In experiments on MgGeO3 (C2/c), the volume is 10.88 Å³/atom (293 K, diffraction).
Q: What does PBE give for magnesium metagermanate (MgGeO3) [C2/m]?
A: The cell volume per atom is 10.7 Å³/atom.

Task: estimate the r2SCAN+D3(BJ) result for a neutral vacancy on the Ge sublattice (VGe) in rutile germanium dioxide (48-atom cell).
Answer: M_tot per cell 4 Bohr magnetons and maximum site-projected spin moment 0.462 Bohr magnetons

Task: estimate the PBE result for the (10-10) face of molybdenum mononitride (MoN) [P63/mmc] (7.4 Å film).
Answer: density of states within about 0.2 eV of the Fermi energy 0.619 states/eV per atom

Task: estimate the PBEsol result for a neutral vacancy on the Nb sublattice (VNb) (next to 3 C and 1 N) in Nb2CN [P3m1] (36-atom cell, from the pure elements).
Answer: defect formation energy 3.60 eV

Task: estimate the HSE06 result for BiSbSeTe2 [Pm].
Answer: theoretical VBM–CBM gap 0.37 eV

Task: estimate the PBE+D3(BJ) result for ordered Ga0.5Al0.5As [Cm] (remark: doubtful: it includes the strain energy of another functional's geometry).
Answer: E_f -0.35 eV atom⁻¹

Task: estimate the r2SCAN result for a neutral O interstitial in WC-type NbN [P-6m2] (under -0.5% of biaxial strain in the (0001) plane, 36-atom cell, Nb-rich).
Answer: defect formation energy 0.36 eV

Measurements on TiGe2 (Fddd) find a volume of 15.97 Å³/atom (diffraction).
Task: estimate the PBE result for C54 titanium digermanide [Fddd].
Answer: cell volume per atom 16.4 Å³/atom

Task: estimate the PET-OMat-S (machine-learned potential) result for Te substituting for Se (TeSe) in wurtzite cadmium selenide (1 in 18).
Answer: substitution energy E_sub 0.41 eV

When Mg0.5Zn0.5O (alloy) is measured, the band gap is 4.5 eV (film).
Q: What does PBE give for ordered Mg0.5Zn0.5O(11-20) surface [R3m] (9.8 Å film)?
A: The theoretical VBM–CBM gap is 1.86 eV.

Q: What does r2SCAN give for La2YNbO7 [Ama2] (remark: doubtful)?
A: The CBM effective mass is 1.69 mₑ.

Q: What does PBEsol give for YSc2InN4 [I4/mmm]?
A: The elastic stiffness coefficient c33 is 339.8 GPa and the elastic stiffness coefficient c44 is 126.3 GPa.